SnSiO4 (I-4), -3.6% uniaxial strain along [001] | HSE06@PBE | calculated energy band gap 5.1 eV
hexagonal sodium antimonide (P6_3/mmc, hexagonal), under biaxial strain of +2% in the (0001) plane | GGA-PBEsol | calculated energy band gap 0.4 eV [measured: unstrained Na3Sb (α, P63/mmc): band gap 1.1 eV]
3R-YCuO2 | rSCAN | calculated energy band gap 3.0 eV [measured: YCuO2 (phase not stated): optical gap 3.5 eV]
InBN2 (P-4m2, tetragonal) | MS2 | calculated energy band gap 1.0 eV
zinc-blende mercury telluride, under 6 GPa pressure | PBEsol0 | calculated energy band gap 0.8 eV [measured: HgTe (zincblende, F-43m) at ambient pressure: band gap 0.0 eV (298 K, zero-gap, direct)]
half-Heusler HfNiSn (F-43m) | PBE0 | calculated energy band gap 1.2 eV [measured: band gap 0.22 eV (half-Heusler, approximate, undoped)]
LiTiO2 (I4_1/amd, tetragonal) | GGA-PBE | calculated energy band gap 0.0 eV
GaAl2PSb2 (P3m1, trigonal) | HSE06@PBE | calculated energy band gap 0.7 eV
FeAs2 (Pnnm), -3% uniaxial strain along [100] | GW (G0W0@PBEsol) | calculated energy band gap 0.4 eV [measured: unstrained FeAs2 (marcasite/loellingite type, Pnnm): band gap 0.2 eV (300 to 550 K, thermal gap, from slope Eg/2kT, resistivity vs temperature)]
AlMoC2 (P-6m2, hexagonal), cell parameters taken from AlNbC2 | r²SCAN | calculated energy band gap 0.0 eV
B2PSb (R3m, rhombohedral), +3% biaxial strain in (0001), no Poisson relaxation | revPBE+D3(BJ)+SOC | calculated energy band gap 0.4 eV
AgMo (Cmme, orthorhombic) | revPBE | calculated energy band gap 0.0 eV
AlBN2 (Pm, monoclinic), +5.4% shear deformation between [010] and [100] | GW (G0W0@PBE) | calculated energy band gap 3.0 eV
chalcopyrite-type LiPN2, uniaxial [100] strain of +1% | GGA-PBE | calculated energy band gap 3.8 eV
wurtzite zinc selenide | r²SCAN | calculated energy band gap 1.9 eV [measured: band gap 2.8 eV (wurtzite, 0 K, direct)]
NiB (nickel monoboride) (Pnma, orthorhombic) | GGA-PBEsol | calculated energy band gap 0.0 eV [measured: NiB (Cmcm): band gap 0 eV (metallic, no gap)]
GaBAs2 (P-4m2, tetragonal), under biaxial strain of -1% in the (001) plane | PBEsol0 | calculated energy band gap 1.4 eV
LiNO3 (lithium nitrate) (R-3c, rhombohedral), +2.4% biaxial strain in (0001), no Poisson relaxation | HSE06@PBE | calculated energy band gap 5.2 eV
LaNiC2 (lanthanum nickel carbide) (Amm2, orthorhombic) | GGA-PBEsol | calculated energy band gap 0.0 eV [measured: band gap 0 eV (CeNiC2 type, a metal, no gap)]
ordered In0.5Sc0.5N (P3m1, trigonal), cell parameters taken from InAlN2 | GW (G0W0@PBE) | calculated energy band gap 2.7 eV
Cd2HgSe3 (I-4m2, tetragonal) | GGA-PBEsol | calculated energy band gap 0.0 eV
ordered In0.5Ga0.5N (R3m, rhombohedral), uniaxial [0001] strain of +1.5% | GW (G0W0@PBEsol) | calculated energy band gap 0.8 eV [measured: In0.5Ga0.5N (alloy, wurtzite, P63mc): band gap 1.75 eV (film, 295 K, optical absorption)]
Ta2NbN3 (P-62m, hexagonal) | LDA (VWN) | calculated energy band gap 0.0 eV
Ca3NSb (Pm-3m, cubic), uniaxial [001] strain of -1.6% | RPBE | calculated energy band gap 0.4 eV
geikielite (magnesium titanate) | HSEsol | calculated energy band gap 5.2 eV [measured: band gap 3.7 eV (geikielite)]
antifluorite sodium telluride | PBE+D3(BJ) | calculated energy band gap 2.3 eV
perovskite KMgF3 (Pm-3m) | HSE06@PBE | calculated energy band gap 9.6 eV
InB2N2P (I-4m2, tetragonal) | r²SCAN+rVV10 | calculated energy band gap 0.3 eV
Cd2ZnSeTe2 (I-4m2, tetragonal) | B3LYP | calculated energy band gap 1.8 eV
ordered Nb0.5Ta0.5N (P-3m1, trigonal) | AM05 | calculated energy band gap 0.0 eV
hexagonal zinc sulfide | GGA-PBEsol | calculated energy band gap 2.2 eV [measured: band gap 3.91 eV (2H, 2 K, gap at Gamma)]
clausthalite (lead selenide) | mBJ | calculated energy band gap 0.8 eV [measured: band gap 0.26 eV (rocksalt, direct)]